Calculated properties

r²SCANh predicts that ZnIn2Te4 (space group I-4) has a calculated minimum vertical gap between the valence and conduction bands of 1.85 eV and a density of 5.59 g/cm3. In the lab, it shows a smallest direct gap of 1.87 eV (reflectivity) and a density of 5.82 g/cm³ (thiogallate). hybrid DFT (HSE06) predicts that orthorhombic BiGa2OF7 (space group Imm2) has a calculated minimum vertical gap between the valence and conduction bands of 6.01 eV, a density of 5.22 g/cm3 and a decomposition energy ΔEd (compound minus competing phases) of 45 meV/atom. r²SCAN+D3 predicts that tetragonal lanthanum oxybromide (LaOBr) (space group P4/nmm) has a calculated minimum vertical gap between the valence and conduction bands of 4.22 eV. When it is measured, the optical gap is 5.35 eV (powder, diffuse reflectance edge). hybrid DFT (HSE06) gives Sr2NH2(NH2) (space group Imm2) a calculated minimum vertical gap between the valence and conduction bands of 3.53 eV. hybrid DFT (HSE06) predicts that triclinic Re2Te3S (space group P-1) has a calculated minimum vertical gap between the valence and conduction bands of 1.21 eV. hybrid DFT (HSE06) gives monoclinic Y(SeH)Se (space group P21/m) a calculated minimum vertical gap between the valence and conduction bands of 2.62 eV. DFT (r2SCAN) predicts that orthorhombic FeHfO3 (space group Cmcm) has a calculated minimum vertical gap between the valence and conduction bands of 1.21 eV. r²SCAN+U predicts that trigonal NaZnFeF6 (space group P-31c) has a calculated minimum vertical gap between the valence and conduction bands of 3.62 eV. hybrid DFT (HSE06) gives orthorhombic calcium tetraborate (CaB4O7) (space group Pmn21) a calculated minimum vertical gap between the valence and conduction bands of 8.90 eV, a density of 3.34 g/cm3 and a decomposition energy ΔEd (compound minus competing phases) of 18 meV/atom. DFT (r2SCAN) predicts that rhombohedral TlCuO3 (space group R3c) has a calculated minimum vertical gap between the valence and conduction bands of 0.80 eV. hybrid DFT (HSE06) gives hexagonal RbBrCl2 (space group P6222) a calculated minimum vertical gap between the valence and conduction bands of 4.06 eV. r²SCAN+rVV10 gives rhombohedral CuCo2O4H (space group R-3m) a calculated minimum vertical gap between the valence and conduction bands of 1.68 eV. PBE0 gives K2LiInF6 (space group Fm-3m) a calculated minimum vertical gap between the valence and conduction bands of 8.58 eV, a density of 3.67 g/cm3 and a decomposition energy ΔEd (compound minus competing phases) of 3 meV/atom. hybrid DFT (HSE06) gives Ba2RhH5 (space group P4/nmm) a calculated minimum vertical gap between the valence and conduction bands of 0.89 eV. r²SCAN+U predicts that triclinic Sr2CoO2(BO3) (space group P1) has a calculated minimum vertical gap between the valence and conduction bands of 0.82 eV. hybrid DFT (HSE06) gives monoclinic Na2TiO3 (space group C2/m) a calculated minimum vertical gap between the valence and conduction bands of 5.02 eV, a density of 3.60 g/cm3 and a decomposition energy ΔEd (compound minus competing phases) of 32 meV/atom. Measurements on Na2TiO3 (phase not stated) find a density of 3.19 g/cm³. hybrid DFT (HSE06) gives NiGaO(AsO4) (space group C2/c) a calculated minimum vertical gap between the valence and conduction bands of 3.80 eV and a density of 5.15 g/cm3. hybrid DFT (HSE06) gives monoclinic Be2MnO3 (space group Cc) a calculated minimum vertical gap between the valence and conduction bands of 4.82 eV. DFT (r2SCAN) predicts that NaTl2WF6 (space group Fm-3m) has a calculated minimum vertical gap between the valence and conduction bands of 0.79 eV. hybrid DFT (HSE06) predicts that tetragonal lanthanum oxyfluoride has a calculated minimum vertical gap between the valence and conduction bands of 6.49 eV, a density of 5.98 g/cm3 and a decomposition energy ΔEd (compound minus competing phases) of -61 meV/atom. Measurements on LaOF (CaF2 type, Fm-3m) find a density of 6 g/cm³ (X-ray density from lattice constants, X-ray diffraction). hybrid DFT (HSE06) gives RbAgHfTe3 (space group P21/m) a calculated minimum vertical gap between the valence and conduction bands of 0.78 eV. hybrid DFT (HSE06) predicts that monoclinic Ag2PdBr6 (space group C2/m) has a calculated minimum vertical gap between the valence and conduction bands of 0.76 eV. HSE06+D3 predicts that hexagonal AsTeCl (space group P63mc) has a calculated minimum vertical gap between the valence and conduction bands of 1.55 eV and a density of 5.20 g/cm3. hybrid DFT (HSE06) predicts that CoAlH6 (space group R-3) has a calculated minimum vertical gap between the valence and conduction bands of 3.74 eV.